Simulation summary

Sc₂TeSe (space group P-6m2) was studied in optB86b-vdW, where its volume equals 22.7 Å³/atom.
Y₂Rh₄TlPb (space group R-3m) was studied in DFT (r2SCAN), where its volume equals 18.6 Å³/atom.
inverse perovskite Ca₃TlN was studied in DFT (r2SCAN), where its phonon-limited resistivity at 300 K along the best direction in r2SCAN equals 33.14 μΩ cm, its ratio of the highest to the lowest resistivity by direction in r2SCAN equals 1, its phonon-limited resistivity at 77 K by Ziman's formula in r2SCAN equals 6.55 μΩ cm, its rise of the phonon-limited resistivity with temperature at 300 K in r2SCAN equals 0.35 % per K, its Drude lifetime of the electrons at 300 K in r2SCAN equals 10.3 fs and its plasma energy in r2SCAN equals 3.78 eV.
Within DFT (r2SCAN), 2H-LiNbS₂ is found to have a mean mass of the heavier carrier of 0.62 mₑ.
TiCuH (space group P4/mmm) was studied in DFT (r2SCAN), where its magnetic moment equals 0.00 μB/atom.
RbNaMg2F6 (space group Pmc21) was studied in DFT (r2SCAN), where its volume equals 12.6 Å³/atom.
Within DFT (r2SCAN), Nb2MoAl (space group P42/mmc) is found to have a density of 7.72 g/cm³ and a states at Fermi level of 0.97 per eV per atom.
Within r2SCAN+rVV10, Mg(N3)2 (space group C2/m) is found to have a magnetic moment of 0.00 μB/atom.
Hg₃TiMoO₂F₈ (space group P1) was studied in DFT (r2SCAN), where its calculated band gap equals 2.75 eV.
PdPS (space group Pbcn) was studied in DFT (r2SCAN), where its static dielectric constant equals 12.6.
Pd₂GeTe₆ (space group P-3m1) was studied in DFT (r2SCAN), where its density equals 7.48 g/cm³, its energy above competing phases equals 34 meV/atom, its cohesive energy equals 3.06 eV/atom and its states at Fermi level equals 0.44 per eV per atom.
TaW (space group Pm-3m) was studied in DFT (PBEsol), where its rise of pressure for each kelvin at fixed volume and 300 K by PBEsol equals 4.20 MPa/K and its absolute value of the mean linear thermal expansion at 300 K by PBEsol equals 5.4 10⁻⁶/K.
NiCu₂Zn (space group P4/mmm) was studied in phonons alone in PBEsol, at 300 K, where its mean free path of electrons at 300 K equals 30.0 nm.
scheelite-type LiScF₄ was studied in hybrid DFT (HSE06), where its calculated least direct gap equals 8.88 eV.
BaRhSi (space group P213) was studied in DFT (r2SCAN), where its magnetic moment equals 0.00 μB/atom.
In experiments on InSeI (tetragonal, I41/a), the density is 4.69 g/cm³ (experimental density, not X-ray). InSeI (space group Pnma) was studied in HSE06+D3, where its calculated least direct gap equals 1.68 eV, its density equals 5.39 g/cm³ and its energy above competing phases equals 5 meV/atom.
When TiOF2 (cubic, Pm-3m) is measured, the band gap is 2.97 eV (powder, UV-Vis diffuse reflectance). TiOF₂ (space group Pm) was studied in DFT (r2SCAN), where its calculated band gap equals 2.88 eV.
Within PBEsol, quasi-harmonic to first order, NbIr3 (space group Pm-3m) is found to have a mean linear thermal expansion at 300 K by PBEsol of 6.1 10⁻⁶/K, a mean linear thermal expansion from 300 to 1000 K by PBEsol of 6.4 10⁻⁶/K and a mean Grüneisen parameter at 300 K by PBEsol of 2.30.
NeHfCl₃ (space group P6₃/mmc) was studied in DFT (r2SCAN), where its magnetic moment equals 0.00 μB/atom.
Within DFT (PBEsol), Li3MgCd2P3 (space group Imm2) is found to have a volume of 18.1 Å³/atom.
ScTi₃As₂ (space group I4mm) was studied in r2SCAN, from the optical spectrum, where its plasma energy of the free electrons equals 3.44 eV.
B11 TiAg (space group P4/nmm) was studied in phonons alone in PBEsol, at 300 K, where its mean free path of electrons at 300 K equals 18.8 nm.
In the lab, NaOH (Cmcm) shows a density of 2.03 g/cm³. NaOH (space group R3m) was studied in DFT (r2SCAN), where its density equals 1.95 g/cm³ and its energy above competing phases equals 42 meV/atom.
LiInTe₂ (space group P-4m2) was studied in the Wannier-Mott model (on r2SCAN's masses and permittivity), where its radius of the exciton by the Wannier-Mott model equals 31.2 Å and its binding energy of the exciton by the Wannier-Mott model equals 0.035 eV.